Simulation summary

1. Zn2Cd3BeTe6 (P1), point defect Li(Zn) (site 1 of 2), 1 in every 4 substituted: DFT-r2SCAN calculated largest spacing between adjacent energy levels near the Fermi level 1.655 eV, calculated HOMO-LUMO energy gap ΔEHL 0.000 eV
2. TlKS (P21/m), neutral point defect Tl(K), simulation box of 36 atoms: DFT-HSE06 calculated largest spacing between adjacent energy levels near the Fermi level 2.248 eV, calculated HOMO-LUMO energy gap ΔEHL 2.248 eV
3. FeNa2Se2 (Ibam), neutral point defect Va(Se), simulation box of 30 atoms: vdW-DF2 (remark: not the ground state; doubtful: the cells may differ in a second way, such as a distortion that only some of them made, so their differences needn't come from the stated change) calculated largest spacing between adjacent energy levels near the Fermi level 0.232 eV, calculated HOMO-LUMO energy gap ΔEHL 0.076 eV
4. Zn2HgCd3Te6 (P3m1): DFT-r2SCAN calculated largest spacing between adjacent energy levels near the Fermi level 0.752 eV, calculated HOMO-LUMO energy gap ΔEHL 0.752 eV
5. MoW2Ta2S10, freestanding sheet: HISS calculated largest spacing between adjacent energy levels near the Fermi level 1.469 eV, calculated HOMO-LUMO energy gap ΔEHL 0.654 eV
6. karrooite (Ti2MgO5) (Cmcm), point defect Cu(Mg), 1 in every 6 substituted: DFT-PBEsol (remark: doubtful) calculated largest spacing between adjacent energy levels near the Fermi level 1.171 eV [lab value: undoped Ti2MgO5 (Cmcm): band gap = 3.6 eV (298 K)]
7. NiSr4O6 (R-3c): DFT-HSE06 (remark: doubtful) calculated largest spacing between adjacent energy levels near the Fermi level 2.904 eV
8. Zn4Mg3S5Se2 (R3m), point defect Br(Se) (next to 4 Mg), 1 in every 6 substituted: SOGGA calculated largest spacing between adjacent energy levels near the Fermi level 1.436 eV, calculated HOMO-LUMO energy gap ΔEHL 0.000 eV
9. orthorhombic perovskite NbKO3, neutral point defect F(i), simulation box of 30 atoms: r2SCAN+D3(BJ) calculated largest spacing between adjacent energy levels near the Fermi level 2.037 eV, calculated HOMO-LUMO energy gap ΔEHL 2.037 eV
10. BaAs2P (C2/m), Si substituting for P, 1 in 8: DFT-PBEsol calculated largest spacing between adjacent energy levels near the Fermi level 0.262 eV, calculated HOMO-LUMO energy gap ΔEHL 0.000 eV
11. Sc5In2AlN8 (C222): r2SCAN+rVV10 calculated largest spacing between adjacent energy levels near the Fermi level 1.209 eV, calculated HOMO-LUMO energy gap ΔEHL 1.209 eV
12. Sr2SbBr (R-3m), point defect Sn(Sb), 1 in every 7 substituted: DFT-HSE06 calculated largest spacing between adjacent energy levels near the Fermi level 0.569 eV, calculated HOMO-LUMO energy gap ΔEHL 0.418 eV, cell spin magnetic moment 1 μ_B, maximum site-projected spin moment 0.286 μ_B
13. Cd3Zn3Se5Te (Cm), Al substituting for Cd (site 2 of 3), 1 in 9: BEEF-vdW calculated largest spacing between adjacent energy levels near the Fermi level 0.796 eV, calculated HOMO-LUMO energy gap ΔEHL 0.000 eV
14. palmierite-type Ba3Nb2O8 (R-3m), Se substituting for Nb, 1 in 4: DFT-HSE06 calculated largest spacing between adjacent energy levels near the Fermi level 2.392 eV, calculated HOMO-LUMO energy gap ΔEHL 1.303 eV, maximum site-projected spin moment 0.223 μ_B
15. hexagonal perovskite Nb4Ba5O15, point defect Sb(Nb) (3-fold site), 1 in every 4 substituted: DFT-HSE06 calculated largest spacing between adjacent energy levels near the Fermi level 3.840 eV, calculated HOMO-LUMO energy gap ΔEHL 3.840 eV [lab value: undoped Nb4Ba5O15 (layered perovskite, P-3m1): band gap = 3.85 eV]
16. Cu2LiKBr4 (I222), point defect Mg(Li), 1 in every 4 substituted: r2SCAN+D3(BJ)-ATM calculated largest spacing between adjacent energy levels near the Fermi level 1.792 eV, calculated HOMO-LUMO energy gap ΔEHL 0.000 eV
17. Al3InAs2Sb2 (Cmm2), point defect Si(As), 25% Si doping: PBEsol+D3 calculated largest spacing between adjacent energy levels near the Fermi level 0.388 eV, calculated HOMO-LUMO energy gap ΔEHL 0.000 eV
18. Si (P21/m), point defect B(Si) (site 7 of 9), 1 in every 36 substituted: DFT-HSE06 calculated largest spacing between adjacent energy levels near the Fermi level 1.252 eV, calculated HOMO-LUMO energy gap ΔEHL 0.000 eV [lab value: undoped Si (phase not stated): band gap = 1.12 eV (near room temperature)]
19. layered perovskite TiSr2O4, point defect Ta(Ti), 1 in every 9 substituted: WC calculated largest spacing between adjacent energy levels near the Fermi level 2.105 eV, calculated HOMO-LUMO energy gap ΔEHL 0.000 eV [lab value: undoped TiSr2O4 (I4/mmm): band gap = 3.5 eV (powder, UV-Vis against BaSO4)]
20. TiHfO4 (P-421m), point defect N(O) (next to 2 Hf and 1 Ti), 1 in every 16 substituted: AM05 calculated largest spacing between adjacent energy levels near the Fermi level 1.759 eV, calculated HOMO-LUMO energy gap ΔEHL 0.329 eV [lab value: TiHfO4 (orthorhombic, Pbcn): optical gap = 3.42 eV (nanostructure, nanocrystalline sputtered film, allowed indirect transition, optical transmission)]
21. InAlPAs (I212121), Ge substituting for Al, 1 in 8: DFT-r2SCAN calculated largest spacing between adjacent energy levels near the Fermi level 1.221 eV, calculated HOMO-LUMO energy gap ΔEHL 0.000 eV
22. WLaMgNaO6 (C2/m), point defect Rb(Na), 1 in every 4 substituted: DD-RSH-CAM calculated largest spacing between adjacent energy levels near the Fermi level 5.956 eV, calculated HOMO-LUMO energy gap ΔEHL 5.956 eV
23. ScInN2 (P3m1), Ge substituting for Sc (site 1 of 3), 1 in 9: DFT (LDA) calculated largest spacing between adjacent energy levels near the Fermi level 0.802 eV, calculated HOMO-LUMO energy gap ΔEHL 0.000 eV
24. inverse spinel Ga2NiO4 (Imma), point defect P(O) (next to 3 Ga and 1 Ni), 1 in every 16 substituted: DFT-HSE06 (remark: not the ground state) calculated largest spacing between adjacent energy levels near the Fermi level 1.188 eV, calculated HOMO-LUMO energy gap ΔEHL 1.188 eV, cell spin magnetic moment 7 μ_B, maximum site-projected spin moment 1.721 μ_B [lab value: Ga2NiO4 (alloy, Fd-3m): band gap = 3.8 eV (film, spectroscopic ellipsometry)]
25. Al5Ga5CdO16 (Cm), neutral point defect Va(O) (site 8 of 12), simulation box of 27 atoms: DFT-PBEsol calculated largest spacing between adjacent energy levels near the Fermi level 2.312 eV, calculated HOMO-LUMO energy gap ΔEHL 2.312 eV
26. MnBi2ZnO6 (R3): PBEsol+U calculated largest spacing between adjacent energy levels near the Fermi level 0.913 eV, calculated HOMO-LUMO energy gap ΔEHL 0.913 eV
27. CuBS2 (I-42d): DD-PBE0 calculated largest spacing between adjacent energy levels near the Fermi level 2.623 eV, calculated HOMO-LUMO energy gap ΔEHL 2.623 eV [lab value: band gap = 3.61 eV (powder, UV-Vis diffuse reflectance)]
28. beta-HgS, point defect As(Hg), 1 in every 27 substituted: DFT-HSE06 (remark: doubtful) calculated largest spacing between adjacent energy levels near the Fermi level 0.609 eV, calculated HOMO-LUMO energy gap ΔEHL 0.000 eV [lab value: HgS (F-43m): optical gap = 0.54 eV (film, absorption edge from transmission and reflection)]
29. PbCs2Cl2At2 (I4/mmm), neutral point defect H(i), simulation box of 35 atoms: DFT-HSE06 (remark: doubtful: the k-points may have missed a band edge, or a crossing of bands) calculated largest spacing between adjacent energy levels near the Fermi level 3.161 eV, calculated HOMO-LUMO energy gap ΔEHL 3.161 eV
30. Sn3Si4Ge7 (R3): r2SCANh calculated largest spacing between adjacent energy levels near the Fermi level 1.173 eV, calculated HOMO-LUMO energy gap ΔEHL 1.173 eV
31. GaAl3P3As (Cm): N12 calculated largest spacing between adjacent energy levels near the Fermi level 1.651 eV, calculated HOMO-LUMO energy gap ΔEHL 1.651 eV
32. titanite-type CaGe2O5 (C2/c), P substituting for Ge (6-fold site), 1 in 8: DFT-HSE06 (remark: doubtful: the cells may differ in a second way, such as a distortion that only some of them made, so their differences needn't come from the stated change) calculated largest spacing between adjacent energy levels near the Fermi level 4.066 eV